Simulation summary

Pb3Zn2Se5 (C2/m), on the lattice of Pb3Zn2S5 | HSE06 hybrid DFT | calculated minimum direct band gap: 0.624 eV
CuInSiS4 (I-4, No. 82), under biaxial strain of -0.5% in the (001) plane | DFT (PBEsol) | calculated minimum direct band gap: 1.542 eV
GeBi2Te4 (R-3m), -1.5% uniaxial strain along [0001] | DD-PBE0+SOC (remark: doubtful: the gap is so narrow that the bands may be crossed or inverted) | calculated minimum direct band gap: 0.099 eV; vs measured: unstrained GeBi2Te4 (R-3m): band gap 0.18 eV
ordered CdS0.4Se0.4Te0.2 (R3m, No. 160) | HSE06 hybrid DFT | calculated minimum direct band gap: 0.757 eV
B4NPAs2 (P-4m2) | HSE06 hybrid DFT | calculated minimum direct band gap: 1.254 eV
RbBe2F5 (C2), +4.5% shear strain between [010] and [100] | PBEsol0 | calculated minimum direct band gap: 10.30 eV
KScGeBr3Cl3 (P1, No. 1) | HSE06 hybrid DFT | calculated minimum direct band gap: 4.073 eV
FrPdH (Cmcm) | B1WC | calculated minimum direct band gap: 2.038 eV
BaSnF6 (R-3m, No. 166), uniaxially strained by +1% along [11-20] | r2SCAN+SOC | calculated minimum direct band gap: 6.114 eV
InGa3N4 (P-4m2) | SCAN0 | calculated minimum direct band gap: 2.920 eV; vs measured: InGa3N4 (alloy, P63mc): band gap 2.55 eV (film, 105 nm, 295 K, optical transmission)
Ga4Al2PSb5 (P3m1) | HSE06 hybrid DFT | calculated minimum direct band gap: 0.249 eV
NaCdAsO4 (I-4, No. 82) | MGGAC | calculated minimum direct band gap: 3.627 eV
Ba2ZrPbO6 (Fm-3m), -1% uniaxial strain along [111] | HSE06 hybrid DFT | calculated minimum direct band gap: 3.944 eV
ordered Mg0.75Zn0.25Se (Amm2, No. 38), biaxially strained by +2% in the (010) plane, cell otherwise fixed | DD-r2SCANH | calculated minimum direct band gap: 3.804 eV
YScInN3 (P2/m, No. 10) | r2SCAN meta-GGA | calculated minimum direct band gap: 1.673 eV
Al2B3N5 (I-4m2, No. 119), under 4 GPa | DD-PBE0 | calculated minimum direct band gap: 5.165 eV
CsZnP (P-6m2, No. 187) | TPSS | calculated minimum direct band gap: 0.867 eV
CsLaHgBr6 (P312), at 1 GPa | GW (G0W0@r2SCAN) | calculated minimum direct band gap: 4.133 eV
orthorhombic Sb2Se3 (Pnma, No. 62), under biaxial strain of -3% in the (010) plane | GW (G0W0@HSE06) | calculated minimum direct band gap: 1.377 eV; vs measured: unstrained Sb2Se3 (Pnma): smallest direct gap 1.22 eV
Cd2SeTe (R3m), +2% uniaxial strain along [0001] | ωB97X | calculated minimum direct band gap: 4.878 eV
ordered Sn0.25Ge0.125Si0.625 (Cmm2, No. 35) | HSE06 hybrid DFT | calculated minimum direct band gap: 0.742 eV
cubic SrCl2, uniaxially strained by -1.6% along [110] | rVV10 | calculated minimum direct band gap: 5.187 eV; vs measured: unstrained SrCl2 (Fm-3m): band gap 7.5 eV
ordered Mg0.75Zn0.25O (Cmmm, No. 65), under biaxial strain of -1% in the (001) plane | DFT (PBEsol) | calculated minimum direct band gap: 3.429 eV
ordered Zn0.5Cd0.5Ga2O4 (C2/m, No. 12), +2.4% shear, axes [001] and [010] | DFT (PBEsol) | calculated minimum direct band gap: 0.871 eV
GaAlBSb3 (C222_1, No. 20) | DFT-LDA | calculated minimum direct band gap: 0.533 eV
Ba2Cu3AgO4 (C2/m) | HSE06 hybrid DFT | calculated minimum direct band gap: 2.855 eV
Pb2CdI6 (P-31m, No. 162), biaxially strained by -2.25% in the (0001) plane, cell otherwise fixed | r2SCAN-L | calculated minimum direct band gap: 2.821 eV
pyrochlore Lu2Ti2O7 (Fd-3m) | LDA (VWN) | calculated minimum direct band gap: 2.588 eV
TlBiS2 (R3m) | evGW0@r2SCAN | calculated minimum direct band gap: 1.173 eV; vs measured: TlBiS2 (R-3m): band gap 0.4 eV
ZnIn2ZrN4 (I-4), on the lattice of ZnSc2ZrN4 | PBEsol0 | calculated minimum direct band gap: 3.710 eV
BaAl2Te4 (I422, No. 97) | B1WC | calculated minimum direct band gap: 2.591 eV
CaV2O6 (C2/m, No. 12), uniaxially strained by +1% along [001] | HSE06 hybrid DFT | calculated minimum direct band gap: 4.536 eV